DFT results

According to DFT (r2SCAN), hcp cadmium metal (at 6 GPa) (remark: doubtful: the k-mesh, or the interpolation on it, may be too coarse) has a volume per atom of 19.6 Å^3/atom. When Cd (P63/mmc) at ambient pressure is measured, the volume is 21.59 Å³/atom (diffraction).
According to hybrid DFT (HSE06), CdAsP [No. 24] has a volume per atom of 23.9 Å^3/atom.
At the mBEEF level, MgZnSe$_2$ [No. 115] (+1.5% biaxial strain in the (001) plane) shows an E$_{strained}$ − E$_{unstrained}$ of 2.924 meV/atom and an average in-plane stress (tensile positive) of 0.996 GPa.
According to hybrid DFT (HSE06), H$_4$NF [No. 186] (at 9 GPa) has a calculated energy gap of 8.25 eV.
According to DFT-PBEsol, CsKLi$_2$ZrSe$_4$ [No. 3] (remark: doubtful) has a conduction-band effective mass of 1.19 m0.
At the AM05 level, Pt$_2$SiGe [No. 26] (remark: doubtful: it includes the strain energy of another functional's geometry) shows an energy of mixing ΔE$_{mix}$ (reference states: PtSi and PtGe, both in space group Pnma) of 16.43 meV/atom.
At the r²SCAN+D3(BJ) level, In4O4I3Br [Cm] shows a formation energy of -1.41 eV atom⁻¹.
According to DFT (r2SCAN), Hf3MoC4 [Pm-3m] has a mean density of states in a window of roughly ±0.2 eV centred on E$_F$ of 0.329 states/eV per atom, an isotropic shear modulus μ (Hill approximation) of 197.6 GPa, a VRH Young's modulus of 477.8 GPa, a C11 of 557.6 GPa, a C12 of 131.8 GPa and a C44 of 188.0 GPa.
According to DFT-PBEsol, ScAgSSe [No. 160] has a compression modulus of 74 GPa.
At the DFT (r2SCAN) level, FrCsAt$_2$ [No. 123] shows a cell length a of 6.731 Å, a c-axis lattice parameter of 4.760 Å, a density of 5.974 g/cm^3, a ⟨d$_{NN}$⟩ of 4.122 Å, a minimum distance from At to its nearest neighbors of 4.122 Å and a d$_{max}$ from At to its first coordination shell of 4.122 Å.
According to hybrid DFT (HSE06), Y$_2$Ag$_3$Pt$_3$P$_2$ [No. 42] has a formation energy of -0.72 eV atom⁻¹.
At the hybrid DFT (HSE06) level, beta-Ga2O3 [C2/m] (+1.5% biaxial strain in the (010) plane) shows a calculated energy gap of 3.90 eV. Experimentally, unstrained Ga2O3 (C2/m) has a band gap of 4.8 eV (approximate).
At the DFT (r2SCAN) level, Rb$_2$InGaH$_4$ [No. 38] (on the lattice of K2InGaH4) shows a ⟨d$_{NN}$⟩ of 1.985 Å and an avg. NN distance at the Rb site (6 neighbors) of 2.810 Å.
According to PET-OMat-S (machine-learned potential), Ni$_2$In [No. 227] (on the lattice of Cu2In) has a wavenumber of the lowest-lying optical phonon at the Brillouin zone centre (negative if imaginary) of 58.49 cm-1.
At the DFT (r2SCAN) level, MgIrAgAl [F-43m] shows a formation energy of -0.42 eV atom⁻¹.
According to DFT-PBEsol, ZnHg$_4$Te$_5$ [No. 160] (remark: without LO-TO splitting) has an ω$_{max}$(Γ) of 177 cm-1.
According to r²SCAN+rVV10, Lu$_7$InO$_{12}$ [No. 6] (on the lattice of Sc7InO12) has a calculated energy gap of 3.16 eV.
According to DFT-PBEsol, Sr$_2$Ag$_2$PAs [No. 187] (at 3 GPa) has a wavenumber of the lowest-lying optical phonon at the Brillouin zone centre (negative if imaginary) of 54.61 cm-1.
According to hybrid DFT (HSE06), RhPtAl$_2$ [No. 65] has a mean density of states in a window of roughly ±0.2 eV centred on E$_F$ of 0.237 states/eV per atom and an average electron speed at the Fermi level of 9.448 10⁵ m/s.
According to MACE-MPA-0 (machine-learned potential), Pd$_3$PtSi$_2$ [No. 122] has a compression modulus of 151 GPa.
At the HSEsol level, Ba$_2$V$_3$O$_9$ [No. 4] (+2.25% uniaxial strain along [001]) shows a magnetization M of 0.07 μ_B/atom.
According to SCAN, MgIr$_3$ [No. 44] (at 3 GPa) has a volume per atom of 13.7 Å^3/atom.
According to PET-OMAD-S (machine-learned potential), W$_2$B (tungsten hemiboride) [No. 140] (+1.5% biaxial strain in the (110) plane, other dimensions held) has an E$_{strained}$ − E$_{unstrained}$ of 12.31 meV/atom and an average in-plane stress (tensile positive) of 10.47 GPa.
According to HSE12+SOC, ZnHgSn$_2$O$_6$ [No. 146] has a calculated energy gap of 2.60 eV.
According to hybrid DFT (HSE06), Ir2Al3 [I4/mmm] has a mean density of states in a window of roughly ±0.2 eV centred on E$_F$ of 0.446 states/eV per atom.
According to hybrid DFT (HSE06), TiPdRhGa [No. 119] has a mean density of states in a window of roughly ±0.2 eV centred on E$_F$ of 0.138 states/eV per atom.
At the DFT (LDA) level, TaNi$_6$Ga [No. 123] shows a mean density of states in a window of roughly ±0.2 eV centred on E$_F$ of 0.207 states/eV per atom.
At the r²SCAN+D3(BJ) level, Sc$_2$CF$_2$ [No. 166] (+1.5% biaxial strain in the (0001) plane) shows a wavenumber of the lowest-lying optical phonon at the Brillouin zone centre (negative if imaginary) of 171.4 cm-1.
At the SG4 level, Rb2AuF [R-3m] shows a conduction-band effective mass of 0.45 m0.
At the DFT (r2SCAN) level, Sc3Ru2Zn [P4/mmm] shows a volume per atom of 17.1 Å^3/atom.
According to HSEsol, infinite-layer SrCuO2 [P4/mmm] has a mean density of states in a window of roughly ±0.2 eV centred on E$_F$ of 0.136 states/eV per atom.
According to HSEsol, In$_2$Al$_4$P$_3$As$_3$ [No. 156] has a calculated energy gap of 2.00 eV.